compound; symmetry; method; harmonic mean of the directional hole effective masses [mₑ]; observed
Bi2O2Se; I4/mmm, tetragonal; PBE+D4; 0.490; hole mass = 0.3 m_e (single crystal, transverse, ARPES)
CNNaO; R3m, rhombohedral; PBE; 2.628; -